How well do first-principles methods describe Tl2(SeO3)3 (P21/c)?

Volume: calculated: r2SCAN+rVV10 15.17 Å³/atom; DFT (r2SCAN) 16.1 Å³/atom | measured: 15.23 Å³/atom (120 K, diffraction)